Simulation summary

formula  space group  observed  functional  remark  result
ScBi2FeO6  C2/m, No. 12  -  r²SCAN  -  net magnetization 0.49 μ_B/atom
GeF4 (tetrafluorogermane)  I4/mmm, No. 139  GeF4 (I-43m): volume = 16.50 Å³/atom (diffraction)  DFT-LDA  doubtful: it relaxed to a cell whose proportions differ from the given one's by over 8%  cell volume per atom 10.8 Å3/atom